Simulation summary

With PET-OMAD-S+D3(BJ) (machine-learned potential), we obtain for Bi₂Sb₂Se₃STe₂ (No. 6) a volume of 26.8 Å³/atom.
With MACE-MPA-0 (machine-learned potential), we obtain for Pb₂AsNbO₆ (No. 38) (remark: doubtful: it relaxed to a cell whose proportions differ from the given one's by over 8%) a volume of 15.7 Å³/atom.
With PET-MAD-S 1.6 (machine-learned potential), we obtain for Cs₂HBr (No. 123) a volume of 34.8 Å³/atom.
Calculations on Zn₂SnGeO₆ (No. 146) (-0.8% equibiaxial strain in (0001)) with rigid-ion Morse (force field) yield a volume of 10.1 Å³/atom.
Calculations on NbWMo (No. 42) (+1.2% equibiaxial strain in (001)) with PET-OMat-S (machine-learned potential) yield a volume of 16.9 Å³/atom.
Calculations on TaWMoP₃ (No. 187) (P6̄m2 site ordering, fraction of unlike pairs = 0%) with GGA-PBEsol yield a volume of 14.6 Å³/atom.
Calculations on Li₂TaNbO₆ (No. 83) with MS2 yield a volume of 11.3 Å³/atom.
Calculations on CaTaNb₂O₆ (No. 38) with GGA-PBEsol yield a volume of 12.4 Å³/atom.
With PBE+D3(BJ), we obtain for Hf₃Zr₂S₁₀ (No. 12) a volume of 21.6 Å³/atom.
Calculations on ZrVC₂ (No. 12) (-1.6% axial strain in the [100] direction) with PET-OMat-S (machine-learned potential) yield a volume of 10.9 Å³/atom.
Calculations on ReSb₄ (No. 2) (+0.5% equibiaxial strain in (100)) with PET-OMat-S (machine-learned potential) yield a volume of 27.3 Å³/atom.
With optB88-vdW, we obtain for AsBi₃ (No. 8) a volume of 33.3 Å³/atom.
With GGA-PBE, we obtain for InAl₂P₃ (No. 36) (-2.25% equibiaxial strain in (001)) a volume of 21.7 Å³/atom.
Calculations on Ag with GGA-PBE yield a volume of 17.8 Å³/atom. Experiment gives it a volume of 17.05 Å³/atom (293 K, diffraction).
Calculations on Ga₂PAs (No. 46) with DFT-LDA yield a volume of 21.2 Å³/atom.
With PBE+D3(BJ), we obtain for LaZrBr₂ (No. 160) a volume of 28.8 Å³/atom.